According to PBEsol, CrFe2Al (Fm-3m, cubic) has a unit cell dimension a of 5.596 Å, a crystal density of 7.225 g/cm3 and an average nearest-neighbour interatomic distance of 2.423 Å. When it is measured, a = 5.784 Å (powder, synchrotron XRD). According to r²SCAN, Sn4Pb2Se3Te3 (P2/m, monoclinic) (under an applied pressure of 4 GPa) has a unit cell dimension a of 7.481 Å, a b-axis length of 4.317 Å, a length of lattice vector c of 10.61 Å, a crystal density of 7.310 g/cm3, an average nearest-neighbour interatomic distance of 3.042 Å and a ⟨dNN⟩ (Pb site, 6-fold coordination) of 3.104 Å. At the PBE level, Hf2ZrNbO8 (Pmm2, orthorhombic) shows a unit cell dimension a of 3.591 Å, a b-axis length of 3.592 Å, a length of lattice vector c of 10.40 Å, a crystal density of 8.281 g/cm3 and an average nearest-neighbour interatomic distance of 2.061 Å. According to PBE+U, InFeF4 (C2/c, monoclinic) has a unit cell dimension a of 13.42 Å, a b-axis length of 5.193 Å, a length of lattice vector c of 5.635 Å and a cell angle beta (conventional cell) of 105.0 degrees. At the PBE level, InGaSnO5 (P2/m) (-4.5% biaxial strain in the (001) plane) shows a unit cell dimension a of 10.57 Å, a b-axis length of 3.113 Å, a length of lattice vector c of 12.49 Å, a crystal density of 6.239 g/cm3, an average nearest-neighbour interatomic distance of 1.948 Å and a minimum first-shell distance around Sn of 1.986 Å. At the rVV10 level, GaB3N2As2 (Pmm2) shows a unit cell dimension a of 3.177 Å, a b-axis length of 6.692 Å, a length of lattice vector c of 5.529 Å, a crystal density of 3.955 g/cm3 and an average nearest-neighbour interatomic distance of 1.644 Å. According to PBEsol, a sheet of CdCl2 has a unit cell dimension a of 3.809 Å, an average nearest-neighbour interatomic distance of 2.624 Å and a vertical height h between the lowest and highest atoms of 2.863 Å. According to PBE, Ga6PAs5 (Cm, monoclinic) (biaxially strained by -0.75% in the (001) plane) has a unit cell dimension a of 6.934 Å, a b-axis length of 12.01 Å, a length of lattice vector c of 7.001 Å, a crystal density of 4.970 g/cm3, an average nearest-neighbour interatomic distance of 2.436 Å and a minimum first-shell distance around Ga of 2.392 Å.